{"formula": "Tl2NbSCl5", "sg": "I4mm, No. 107", "xc": "DFT (r2SCAN)", "volume [Å³ per atom]": 27.2}
{"formula": "Ba3WO6 (tribarium tungstate)", "sg": "Fm-3m, No. 225", "xc": "DFT (LDA)", "volume [Å³ per atom]": 16.8}
{"formula": "Ag2Te3", "sg": "R-3m, No. 166", "xc": "r2SCAN+D3(BJ)", "volume [Å³ per atom]": 25.3}
{"formula": "Ti2NbCu6Al3", "sg": "P4/mmm, No. 123", "case": "-1.5% (001) biaxial strain", "xc": "DFT (PBEsol)", "volume [Å³ per atom]": 13.3}
{"formula": "Sr2PtLi", "sg": "R3m, No. 160", "xc": "DFT (r2SCAN)", "volume [Å³ per atom]": 32.8}
{"formula": "Sn2SeO5", "sg": "P-421c", "xc": "hybrid DFT (HSE06)", "volume [Å³ per atom]": 18.8}
{"formula": "Ru3Pt2NiAl2", "sg": "P4/mmm, No. 123", "xc": "PET-MAD-S 1.6 (machine-learned potential)", "volume [Å³ per atom]": 13.4}
{"formula": "Cu2ZnTiS2Se2", "sg": "Fmm2", "xc": "DFT (PBEsol)", "volume [Å³ per atom]": 19.8}
{"formula": "BaSr3Pt4Te4", "sg": "C2/m, No. 12", "case": "uniaxial strain ∥ [010]: -1%", "xc": "DFT (PBEsol)", "volume [Å³ per atom]": 26.3}
{"formula": "W2CoPd4Cu", "sg": "P4/mmm, No. 123", "xc": "SevenNet-0 (machine-learned potential)", "volume [Å³ per atom]": 14.3}
{"formula": "Ag2YAsO4", "sg": "P2/m", "xc": "DFT (PBEsol)", "volume [Å³ per atom]": 13.4}
{"formula": "ScHfBi", "sg": "I4/mmm, No. 139", "xc": "DFT (r2SCAN)", "volume [Å³ per atom]": 23.8}
{"formula": "Ca2SnO4", "sg": "Pbam", "case": "+1% biaxial strain in the (100) plane", "experiment": "unstrained Ca2SnO4 (Pbam): volume 13.02 Å³/atom (diffraction)", "xc": "DFT (PBEsol)", "volume [Å³ per atom]": 13.1}
{"formula": "Ca2SO", "sg": "Pmma, No. 51", "xc": "WC", "volume [Å³ per atom]": 18.0}
{"formula": "ordered Mg0.25Hg0.75S", "sg": "R3m, No. 160", "case": "+0.8% (0001) biaxial strain", "xc": "DFT (r2SCAN)", "volume [Å³ per atom]": 25.4}
{"formula": "Hf2NbC2N", "sg": "Imm2, No. 44", "xc": "DFT (PBEsol)", "volume [Å³ per atom]": 11.6}